Computed values

orthorhombic ordered Si0.5Ge0.5 [Pmma, No. 51]
functional: SevenNet-l3i5 (machine-learned potential)
volume per atom: 21.9 A^3/atom

monoclinic CsK2TlCl4 [P2/m, No. 10], ε_biax = +0.8% in the (001) plane
functional: r2SCAN+SOC
volume per atom: 34.6 A^3/atom

In3Ga2PAs4 [Imm2]
functional: PBEsol
remark: without LO-TO splitting
top zone-centre optical mode: 320 cm^-1

rhombohedral Zn7S2Te5 [R3m, No. 160]
functional: HSE06
calculated lowest direct band-gap energy E_dir: 1.312 eV

tetragonal VW2MoSi8 [P4/mmm, No. 123]
functional: HSE06
volume per atom: 13.1 A^3/atom

SrTaP2O8 [C2/m], on the lattice of SrVP2O8
functional: r2SCAN
min. optical phonon freq. at Γ (imag. as negative): -40.25 cm^-1

Sc2ZrN3 [Immm], -1% uniaxial strain along [010]
functional: HSE12s
calculated bandgap: 0.00 eV

MnPd2In [Fm-3m], +1.5% biaxial strain in the (001) plane, other dimensions held
functional: HSE06
calculated bandgap: 0.00 eV

orthorhombic NiYSe [Amm2, No. 38]
functional: PBEsol+DMFT
largest persistent d-electron local moment in the paramagnet: 0.047 μB
largest instantaneous d-electron local moment: 0.937 μB
ratio of the quasiparticle effective mass to the band mass: 1.075

BaCaAg4Sn4 [Cmmm]
functional: r2SCAN
calculated bandgap: 0.00 eV

orthorhombic RbKBr2F2 [Cmcm, No. 63], (100)-plane biaxial strain: +3%, cell clamped out of plane
functional: HISS
calculated lowest direct band-gap energy E_dir: 4.057 eV

tetragonal MoZnSb [I4mm, No. 107]
functional: PBEsol
direction-averaged resistivity scaling figure of merit (ρ0λ): 13.36 10⁻¹⁶ Ω m²
resistivity–mean free path product in the basal plane: 11.72 10⁻¹⁶ Ω m²
ρλ along the c-axis: 18.56 10⁻¹⁶ Ω m²
Hill-averaged Poisson ratio: 0.258
longitudinal sound velocity vl (polycrystalline): 5.312 km/s
polycrystalline shear wave velocity: 3.035 km/s

tetragonal TaNi2Cu [I-4m2, No. 119], in the unit cell of ZrNi2Cu
functional: HSE06
density of states within about 0.2 eV of the Fermi energy: 0.405 states/eV per atom
spin polarization ratio near the Fermi energy: 41.00 %
largest local spin magnetic moment μ_spin: 0.333 μB

tetragonal cadmium indate [P-42m, No. 111]
functional: LDA
volume per atom: 16.6 A^3/atom
measured: CdIn2O4 (Fd-3m): volume 13.75 Å³/atom (diffraction)

Ge6S2Se3Te [C2/m]
functional: PBEsol
arithmetic mean of the Voigt and Reuss shear moduli: 37.46 GPa
E_VRH: 89.06 GPa
Hill-averaged Poisson ratio: 0.189
longitudinal sound velocity vl (polycrystalline): 4.207 km/s
polycrystalline shear wave velocity: 2.606 km/s
Debye temperature (elastic): 306.8 K

10H-silicon carbide [P3m1, No. 156], at 16 GPa
functional: OFR2
calculated bandgap: 2.04 eV
measured: SiC (6H, P63mc) at ambient pressure: band gap 3.0 eV (UV-Vis-NIR transmission)